Formula	Symmetry	Case	experiment	Functional	Remark	Result
MoVO5	No. 85	-	a = 6.608, c = 4.265 Å (diffraction)	vdW-DF3-opt2	-	unit-cell parameter a 6.595 Å; lattice parameter c 4.297 Å
rock salt EuO	-	-	saturation moment per atom = 3.4 μB (ground state)	rev-vdW-DF2	-	net magnetic moment μ 3.5 μB per atom
corundum-type Nb2Co4O9	-	-	ordered moment = 2.52 μB (for Co, the larger of two Co sites' moments, at 5 K, by neutron diffraction, on a powder)	RPBE	-	m_spin(Co) 2.46 Bohr magnetons
AlB2-type MgB2	P6/mmm	-	-	PBEsol	without LO-TO splitting	highest optical phonon frequency at Γ 692 cm-1
TiS3	No. 11	-	band gap = 1.07 eV (optical absorption)	revPBE+D3	-	calculated energy gap 0.2 eV
zircon-type VGdO4	-	-	-	B3LYP	-	calculated energy gap 4.8 eV
olivine-type Cd2GeO4	No. 62	-	-	r2SCAN	-	formation enthalpy -1.5 eV/atom
WB4	No. 194	-	-	optB88-vdW	-	volume per atom 8 Å³ per atom
Pb	No. 225	with r2SCAN cell and atomic positions	bulk modulus = 42 GPa (adiabatic)	RPA	-	K_0 52 GPa
Cs2CO3	No. 14	-	volume = 21.21 Å³/atom (diffraction)	RPBE	-	volume per atom 25 Å³ per atom
PbO	P4/nmm	-	band gap = 1.9 eV (tetragonal alpha-PbO, optical measurement)	HSE06, corrected for spin-orbit coupling	-	calculated energy gap 2.5 eV
CdI2-type GeI2	-	-	band gap = 2.59 eV (optical measurement)	HSE06	-	calculated minimum direct band gap 2.99 eV
LiH3Se2O6	No. 7	-	formation enthalpy = -1371.7 kJ/mol (single crystal, 298.15 K, solution calorimetry)	RPBE	it relaxed far from the starting structure	formation enthalpy -0.9 eV/atom
K2S	No. 225	-	a = 7.39 Å (fluorite, X-ray diffraction)	PBE	-	unit-cell parameter a 7.461 Å
Mo3Al2O12	No. 14	-	-	LDA	-	formation enthalpy -2.6 eV/atom
O3-CoLiO2	-	-	highest zone-centre phonon = 595 cm⁻¹ (rhombohedral layered, Raman spectroscopy)	vdW-DF-cx	without LO-TO splitting	highest optical phonon frequency at Γ 583 cm-1